First-principles data

Sn2Zn2S2TeSe in Pm / rev-vdW-DF2 / V/N: 25.9 Å³ per atom
Ru2LaGeP in I4mm, No. 107, (001) plane strained biaxially by +2%, remaining dimensions unchanged / DFT-r2SCAN / lowest q = 0 optical phonon frequency ν_opt (minus sign if imaginary): 98.37 cm-1
KNO3 in R32, No. 155 / GLLB-SC / calculated energy band gap: 5.86 eV
PbRh5 in R32, No. 155 / AM05 / electronic density of states near the Fermi level (within about 0.2 eV): 1.651 states/eV per atom
LiNbO2 in P63/mmc, -2% biaxial strain in the (10-10) plane / DFT-PBEsol / lowest q = 0 optical phonon frequency ν_opt (minus sign if imaginary): 77.63 cm-1 / one-third of the trace of the high-frequency dielectric tensor: 8.639 / orientationally averaged refractive index in the long-wavelength limit: 2.939
Ca2ZnWO6 in I4/m / DFT-PBEsol / lowest q = 0 optical phonon frequency ν_opt (minus sign if imaginary): -141.9 cm-1 / one-third of the trace of the high-frequency dielectric tensor: 4.974 / orientationally averaged refractive index in the long-wavelength limit: 2.230
Cd2Pb4SeTe5 in P3m1, No. 156 / DFT-r2SCAN / V/N: 31.6 Å³ per atom
ZrRhAs in F-43m / DFT-PBEsol / average electron effective mass: 0.31 mₑ
PdNiV4 in Cmmm, No. 65, +3% equibiaxial strain in (001) / WC / calculated energy band gap: 0.00 eV
BaAu2SiTe3Se in P1 / r2SCAN+D3(BJ)-ATM / reciprocal of the direction-averaged inverse hole effective mass: 0.468 mₑ
monoclinic Cu2SiS3 / MACE-MPA-0 (machine-learned potential) / V/N: 17.8 Å³ per atom
InAuTe2 in P1, No. 1, +1.6% equibiaxial strain in (001) / DFT (LDA) / strain energy: 2.836 meV atom⁻¹ / mean in-plane normal stress in the tension-positive convention: 0.968 GPa
InSH in P-6m2, No. 187, with the lattice vectors of ScSH / DFT (LDA) / electronic density of states near the Fermi level (within about 0.2 eV): 0.295 states/eV per atom / mean Fermi velocity ⟨v_F⟩: 5.716 10⁵ m/s
Al4Ni3Rh in Im-3m, No. 229 / PET-OMat-S (machine-learned potential) / lowest q = 0 optical phonon frequency ν_opt (minus sign if imaginary): 108.9 cm-1
Cd2MgSSe2 in Immm, No. 71 / PBEsol0+SOC / V/N: 20.6 Å³ per atom
Al2Pt3Sc in P4/mmm, No. 123 / DFT-r2SCAN / ρ_calc: 12.28 g/cm^3 / mean NN distance: 2.663 Å / lattice constant a: 3.068 Å / lattice parameter c: 9.833 Å / average nearest-neighbor distance at the 14-coordinate Pt site: 2.901 Å
InCuHfSe3 in Cmcm / r2SCAN-L / reciprocal of the direction-averaged inverse hole effective mass: 0.241 mₑ
YScInGa in F-43m / MACE-MPA-0 (machine-learned potential) / lowest q = 0 optical phonon frequency ν_opt (minus sign if imaginary): 116.6 cm-1
GaMoO4F in P4/nmm / DFT (LDA) / V/N: 12.8 Å³ per atom
BaSrHf3Se8 in Cm / DFT-HSE06 / ρ_calc: 5.924 g/cm^3 / mean NN distance: 2.720 Å / lattice constant a: 15.24 Å / lattice constant b: 7.895 Å / lattice parameter c: 6.819 Å / lattice parameter β (conventional cell): 108.0 °
NiRu2Mo in P4/mmm, No. 123 / DFT-PBEsol / elastic stiffness constant C13: 243.7 GPa / elastic stiffness constant C33: 432.5 GPa / elastic stiffness constant C44: 197.1 GPa / Hill-averaged Poisson ratio: 0.278 / aggregate compressional wave velocity V_P: 6.739 km s⁻¹ / polycrystalline shear wave velocity: 3.739 km s⁻¹
RbCdIrBrCl5 in P1 / DFT-HSE06 / V/N: 31.1 Å³ per atom
BiScS2 in C2/c, No. 15, -2.4% uniaxial strain parallel to [010] / DFT-HSE06 / calculated energy band gap: 0.00 eV
gray As / DFT-PBEsol / V/N: 20.9 Å³ per atom; vs lab value: volume = 21.52 Å³/atom (299 K, diffraction)